GGA-PBEsol predicts that MoSeO4 (P2/m) (at 5 GPa) has a net magnetic moment μ of 0.00 Bohr magnetons per atom. GGA-PBEsol gives Pt2NiCuAl5 (P3m1) (-0.75% uniaxial strain along [0001]) an average transverse strain of 0.366 %. r²SCAN gives Co8RuPd (P2/m) (under biaxial strain of -1% in the (010) plane) a theoretical electronic band gap of 0.00 eV. GGA-PBEsol gives Ni2LaSi3 (P6/mmm) a volume of 14.8 Å3/atom. HSE predicts that ordered Sc0.5Al0.5N (R3m) has a theoretical electronic band gap of 4.21 eV. GGA-PBEsol predicts that Re2Hf (P6_3/mmc) (under biaxial strain of +0.75% in the (0001) plane) has a lattice strain perpendicular to the (0001) planes of -0.719 %. In the lab, CdTe (F-43m) at ambient pressure shows a hole mass of 0.72 mₑ (of the heavy hole). DFT-LDA gives CdTe (at 4 GPa) a harmonic average of the effective mass of holes over crystal directions of 0.161 m0. HSE predicts that NiK2O2 (I4/mmm) has a largest local magnetic moment (spin contribution) of 1.409 Bohr magnetons. GGA-PBE gives CsCl-type AuLi a theoretical density of 11.15 g/cm^3, a mean NN distance of 2.701 Å, a lattice parameter along the a axis of 3.119 Å and a Li-site bond length averaged over the 8 nearest neighbours of 2.701 Å. GGA-PBE gives Fe7Mo4Ta2 (R-3m) a ΔHf of -0.11 eV atom⁻¹. GGA-PBE predicts that ZnLiC12 (P6/mmm) has a volume of 13.5 Å3/atom. vdW-DF-cx gives ordered Sn0.75Si0.25O2 (R-3) (remark: without LO-TO splitting) a maximum zone-center phonon frequency (no LO-TO splitting) of 699 cm-1. HSE06@PBE gives ordered Cs0.5Rb0.5PbI3 (P4/mmm) a theoretical electronic band gap of 1.73 eV. GGA-PBEsol gives CeLaH6 (R-3m) (under biaxial strain of -1.2% in the (11-20) plane) a volume of 9.8 Å3/atom. GGA-PBE gives AlYO3 (R-3c) (under biaxial strain of +1.5% in the (0001) plane) a lattice strain perpendicular to the (0001) planes of -0.698 %. WC gives MnCoAgSn (F-43m) (+1.6% uniaxial strain along [111]) a net magnetic moment μ of 1.04 Bohr magnetons per atom.